When brownmillerite Sr₂In₂O₅ is calculated with PBEsol, the V/N is 15 Å^3/atom. In experiments on Sr2In2O5 (Ima2), the volume is 15.46 Å³/atom (diffraction).

We ran Boltzmann equation in r2SCAN on Cu₂MgSiTe₄ (No. 121) (temperature: 300, grain: 20) and found that its mean κ_lat at T = 300 K obtained by solving the phonon Boltzmann equation with r2SCAN force constants is 6.14 W m⁻¹ K⁻¹, its minimum principal component of κph(300 K) from the BTE at the r²SCAN level is 5.23 W m⁻¹ K⁻¹, its r2SCAN Boltzmann-transport lattice thermal conductivity anisotropy (highest/lowest direction) at 300 K is 1.26, its mean ratio of phonon line width to phonon frequency at 300 K (DFT-BTE, r2SCAN) is 1.19 %, its fraction of the phonon thermal conductivity carried by interband tunneling at 300 K (r2SCAN BTE) is 1.10 % and its r2SCAN-BTE mean phonon thermal conductivity κph at 300 K with 20 nm grains is 1.53 W m⁻¹ K⁻¹.